Calculated properties

When InSeO3F in P-1 is calculated with SevenNet-0 (machine-learned potential), the incompressibility is 51 GPa.

When TaVCN in R-3m is calculated with SevenNet-0 (machine-learned potential), the incompressibility is 242 GPa.

We ran DFT (r2SCAN) on Cs2Ba2PAs in P4mm and found that its incompressibility is 16 GPa.

When Zr6ZnBi2 in P-62m is calculated with DFT (PBEsol), the incompressibility is 111 GPa.

When Co3Pt2Fe3 in R-3m is calculated with EAM (force field), the incompressibility is 248 GPa.

When Zr2Ge in P4/nmm is calculated with PET-MAD-S 1.6 (machine-learned potential), the incompressibility is 106 GPa.

When CoPdO3 in R3 (R3 atomic arrangement with 62% mixed pairs) is calculated with MACE-MPA-0 (machine-learned potential), the incompressibility is 160 GPa.

We ran DFT (PBEsol) on CdAlPTe in R3m and found that its incompressibility is 59 GPa.

When Cr2N in Pbcn is calculated with PET-OMat-S (machine-learned potential), the incompressibility is 249 GPa. In the lab, Cr2N (P-31m) shows a bulk modulus of 275 GPa (powder, synchrotron X-ray diffraction in a diamond anvil cell).

We ran DFT (PBEsol) on TaW7 in Cmmm and found that its incompressibility is 310 GPa.

We ran MACE-MPA-0 (machine-learned potential) on CsCl-type MgLa and found that its incompressibility is 38 GPa.

When MoPtCo in P21/m is calculated with MACE-MPA-0 (machine-learned potential), the incompressibility is 253 GPa.

When PbIr2S6 in P-31m is calculated with DFT (PBEsol), the incompressibility is 78 GPa.

When Ag6Cu in R-3 is calculated with MACE-MPA-0 (machine-learned potential), the incompressibility is 87 GPa.

When MgInAsSe in R3m is calculated with DFT (PBEsol), the incompressibility is 51 GPa.

We ran DFT (r2SCAN) on AlPb2TaO6 in Fm-3m and found that its incompressibility is 192 GPa.

We ran MEAM (force field) on Fe3CoNi8 in Cmmm and found that its incompressibility is 190 GPa.

When Mn5Au in Cmmm is calculated with MACE-MPA-0 (machine-learned potential), the incompressibility is 75 GPa.

When CaGa2SSe3 in P1 is calculated with PET-OMat-S+D3(BJ) (machine-learned potential), the incompressibility is 29 GPa.

We ran DFT (PBEsol) on Y3NbO7 in Pnma and found that its incompressibility is 138 GPa.

When Ag2CaCl4 in C2/m (on the lattice of Ag2CaBr4) is calculated with DFT (PBEsol), the incompressibility is 9 GPa.

When FeRh2Ga3 in P4/mmm is calculated with PET-OMat-S (machine-learned potential), the incompressibility is 177 GPa.

When titanium phosphide in Fm-3m is calculated with MACE-MPA-0 (machine-learned potential), the incompressibility is 114 GPa.

When CoNi12Au3 in P4/mmm is calculated with EAM (force field), the incompressibility is 155 GPa.